Computed values

compound, space group, system, lab value, method, remark, result
AgAlZr₂, "Pmm2, no. 25", on the lattice of Zr2AgIn, -, LDA, -, calculated electronic band gap 0.0 eV
CaFe₂PSi, "I4mm, no. 107", -, -, rev-vdW-DF2, -, atomic volume 15 Å3/atom
Ba₂CdO₃, "Immm, no. 71", -, -, LDA, -, calculated electronic band gap 1.6 eV
AsC₂GaTa₄, "P6̄m2, no. 187", -, -, HSE06, -, formation energy per atom -0.7 eV/atom
Ag2CuSbO4, P1, -, -, GGA-PBEsol, -, crystal density 6.814 g/cm^3; nearest-neighbor distance averaged over all atoms 2.006 angstrom; a 4.978 angstrom; b-axis lattice constant 5.126 angstrom; lattice parameter c 5.410 angstrom; average distance from the Sb site to its 4 nearest neighbors 1.926 angstrom
Br₂HK, "R3̄m, no. 166", -2.4% uniaxial strain along [1-100], -, HSE06, -, calculated electronic band gap 5.6 eV
MnPbSc, "P6₃/mmc, no. 194", -, -, vdW-DF, doubtful: it includes the strain energy of another functional's geometry, formation energy per atom 0.0 eV/atom
chalcopyrite-type N₂NaP, -, -, volume = 10.78 Å³/atom (diffraction), GGA-PBEsol, -, atomic volume 11 Å3/atom
BaIn₂Mg, "Fm3̄m, no. 225", -, -, B1WC, -, atomic volume 29 Å3/atom
ScAgGa, P-6m2, -, -, PET-MAD-S 1.6 (machine-learned potential), -, formation energy per atom -0.5 eV/atom
AsCuSe, "P3̄m1, no. 164", -, AsCuSe (Pbcn): volume = 21.29 Å³/atom (diffraction), LDA, -, atomic volume 21 Å3/atom
NiCu2, P-3m1, -, -, OFR2, -, "near-Fermi-level density of states (DOS, window half-width ≈ 0.4 eV) 0.654 states/eV per atom"
gallium arsenide, "P6₃/mmc, no. 194", -, "GaAs (zincblende, F-43m): density = 5.32 g/cm³ (300 K)", GGA-PBEsol, -, crystal density 6.361 g/cm^3; nearest-neighbor distance averaged over all atoms 2.664 angstrom; a 3.703 angstrom; lattice parameter c 6.359 angstrom; average distance from the Ga site to its 6 nearest neighbors 2.664 angstrom
tetragonal lead(II) oxide, -, -0.8% uniaxial strain along [100], "unstrained PbO (P4/nmm): smallest direct gap = 2.84 eV (300 K, optical absorption)", r2SCAN+SOC, -, calculated lowest direct bandgap 2.567 eV
NbNiTi₂, "Cmmm, no. 65", -, -, LDA, -, "near-Fermi-level density of states (DOS, window half-width ≈ 0.4 eV) 1.187 states/eV per atom"
Pt2Cu3Ag3, Fmmm, -, -, PET-OMAD-S (machine-learned potential), -, formation energy per atom 0.0 eV/atom
In₂N₆Sc₃Y, "P3m1, no. 156", -, -, HISS, -, B_0 212 GPa
CTaTi, "P31m, no. 157", -, -, GGA-PBEsol, -, resistivity ρ at 300 K 93 μΩ cm
Ti5Si, R32, -, -, LDA, -, "near-Fermi-level density of states (DOS, window half-width ≈ 0.2 eV) 0.984 states/eV per atom"
BeFH, "I2₁2₁2₁, no. 24", -2% biaxial strain in the (100) plane, -, PET-MAD-S 1.6 (machine-learned potential), -, E_strain 1.801 meV atom⁻¹; average of the two in-plane principal stresses (tension taken as positive) -1.411 GPa
CN₂Nb₂Ti₂, "Imm2, no. 44", -, -, GGA-PBEsol, -, Debye temperature (elastic) 685.1 K
BiLi₂O₄Tl, "I4̄2m, no. 121", -, -, GAM, doubtful: it relaxed to a cell whose proportions differ from the given one's by over 8%, softest optical mode frequency at q = 0 (negative if unstable) 81.43 cm^-1; direction-averaged optical dielectric constant 6.307; long-wavelength refractive index n_∞ averaged over polarisation directions 2.511; birefringence n_∥ − n_⊥ relative to the optic axis -0.377
AlNbO₆Pb₂, "I4/m, no. 87", -, -, r²SCAN, -, atomic volume 12 Å3/atom
MoPd4, I4/m, -, -, MEAM (force field), -, C44 86.68 GPa; Poisson's ratio (Hill) 0.373; polycrystalline longitudinal sound velocity 5.010 km s⁻¹; transverse wave speed c_T in a polycrystalline solid 2.251 km s⁻¹; Debye temperature (elastic) 307.8 K